Computed values

crystal, symmetry, expt., theory, remark, calculated bandgap [eV]
Ta2NbRuPt2, Pmma, -, r2SCAN meta-GGA, -, 0.00
CeI3Br, Cmcm, -, r²SCAN+rVV10, -, 0.64
alumohydrocalcite (CaAl2(CO3)2(OH)4·4H2O), -, -, r²SCAN+rVV10, -, 5.89
Rb5ErMo4O16, P2/c, -, HSE06 hybrid DFT, 4f levels left out, 5.60
Cr2USi2, I4/mmm, -, r2SCAN meta-GGA, -, 0.00
Hg3TlSb2Br3, Pbcm, -, r²SCAN+rVV10, -, 1.14
C24H16Br4Cu2FeN8, P-1, -, HSE06 hybrid DFT, -, 3.13
Ba5AuI5, C2/m, -, HSE06 hybrid DFT, -, 0.00
Am9O16, P-1, -, r2SCAN meta-GGA, -, 0.00
CoBiSe2, R-3m, -, HSE06 hybrid DFT, -, 0.00
Al5Fe2, P6_3/mmc, -, HSE06 hybrid DFT, -, 0.00
BiAgO2, P6_3/mmc, -, HSE06 hybrid DFT, -, 1.65
PdAuF5, P-1, -, GW (G0W0@r²SCAN), -, 1.67
SnCuLa2, P2_1/m, -, r2SCAN meta-GGA, -, 0.00
PdNi3Y2P4, P-4m2, -, r2SCAN meta-GGA, -, 0.00
Fe2TiSi, Fm-3m, "Fe2TiSi (full Heusler L2_1, Fm-3m): band gap 0.4 eV (film, 300 K, optical absorption)", r2SCAN meta-GGA, -, 0.79